Simulation summary

tetragonal Co2PdGeSi2 (space group P4mm), at 4 GPa by rVV10 => largest local magnetic moment (spin contribution) 0.629 μB
orthorhombic Al2KRbF8 (space group Cmmm) by LDA (remark: doubtful) => m_h* (harmonic average over directions) 2.951 m_e
tetragonal Cd2STe (space group P-4m2), +1% biaxial strain in the (110) plane by LDA => strain energy 0.703 meV atom⁻¹, average of the two in-plane principal stresses (tension taken as positive) 0.403 GPa
NiMn (space group P4/mmm), on the lattice of NiPt by r2SCAN => calculated band gap 0.0 eV; vs experiment: unstrained NiMn (L1_0, P4/mmm): band gap = 0 eV (a metal, no gap)
hexagonal NbSTe (space group P-6m2) by PET-OMat-S (machine-learned potential) (remark: doubtful: it includes the strain energy of another functional's geometry) => E_form -0.7 eV/atom
tetragonal InAlAg2Te4 (space group I-4) by r2SCAN => atomic volume 32 A^3/atom
YNbO4 (space group P21/c) by LAK => calculated smallest valence-to-conduction band gap at the same k-point 2.708 eV; vs experiment: YNbO4 (C2/c): band gap = 4.4 eV (transmittance)
TaVO5 (space group Pm) by LDA => E_form -2.8 eV/atom
orthorhombic AgYSTe (space group Pmm2), on the lattice of ScAgSTe by r2SCAN => calculated band gap 0.6 eV
tetragonal AgSrSeH (space group P4/nmm) by PBE => stiffness matrix element C33 49.15 GPa, stiffness matrix element C44 28.57 GPa, Hill-averaged Poisson ratio 0.269, v_L (polycrystal) 3.668 km/s, v_t (polycrystal) 2.062 km/s, Debye temperature (elastic) 250.7 K
CsLiH4SO5 (space group Cm), -1.5% biaxial strain in the (001) plane by PBE => lowest optical phonon frequency at Γ (imaginary shown as negative) 43.68 cm^-1, mean electronic dielectric constant ε_∞ 2.439, polarization-averaged long-wavelength refractive index 1.562
rhombohedral SnCdF6 (space group R-3) by revPBE => CBM effective mass 0.56 m_e
rhombohedral Pb7S4Se3 (space group R-3m), +1.5% uniaxial strain along [0001] by PBE => CBM effective mass 0.15 m_e
In2GaAs2Sb (space group Imm2) by PBE => cell length a 4.371 Å, lattice parameter b 4.394 Å, unit-cell parameter c 18.61 Å, crystal density 5.306 g/cm3, average nearest-neighbor distance 2.644 Å, shortest As nearest-neighbour distance 2.570 Å
orthorhombic HgCd2S2Se (space group Imm2) by PBE (remark: doubtful: the gap is so narrow that the bands may be inverted) => CBM effective mass 0.03 m_e
trigonal Sn3Ge3Si2 (space group P3m1), -1% biaxial strain in the (11-20) plane by SevenNet-0 (machine-learned potential) => strain energy 1.099 meV atom⁻¹, average of the two in-plane principal stresses (tension taken as positive) -0.641 GPa
tetragonal lithium indium oxide, -3.6% biaxial strain in the (001) plane by PBEsol => calculated smallest valence-to-conduction band gap at the same k-point 2.572 eV
monoclinic GaAl2In2Y3N8 (space group Cm) by PBE0+D3(BJ) => calculated smallest valence-to-conduction band gap at the same k-point 3.213 eV
rutile vanadium dioxide (space group P4_2/mnm), -3.6% uniaxial strain along [001], other dimensions held by PBE => density of electronic states g(E) within roughly 0.2 eV on either side of the Fermi level 0.512 states/eV per atom, spin polarisation of the electronic states near the Fermi level 73.18 %, largest local magnetic moment (spin contribution) 0.979 μB, strain energy 19.26 meV atom⁻¹, stress along the uniaxial loading direction (positive for tension) -16.43 GPa
WSSe, two-dimensional structure by MACE-MPA-0 (machine-learned potential) => lowest optical phonon frequency at Γ (imaginary shown as negative) 176.4 cm^-1
hexagonal VCrAs2Cl2 (space group P-6m2), +1% uniaxial strain along [11-20] by rev-vdW-DF2 (remark: doubtful) => total magnetic moment per atom 0.1 Bohr magnetons per atom
hexagonal silica (space group P6_222), -1.5% biaxial strain in the (10-10) plane by non-SCC DFTB (tight binding) => atomic volume 13 A^3/atom; vs experiment: unstrained SiO2 (P6222): volume = 13.23 Å³/atom (diffraction)
tetragonal LiHf2 (space group I4/mmm) by MACE-MPA-0 (machine-learned potential) (remark: doubtful: it relaxed to a cell whose proportions differ from the given one's by over 8%) => stiffness matrix element C44 29.32 GPa, Hill-averaged Poisson ratio 0.199, v_L (polycrystal) 2.829 km/s, v_t (polycrystal) 1.735 km/s, Debye temperature (elastic) 203.6 K
rhombohedral NaCsF2 (space group R-3m) by mBJ (remark: doubtful) => CBM effective mass 0.74 m_e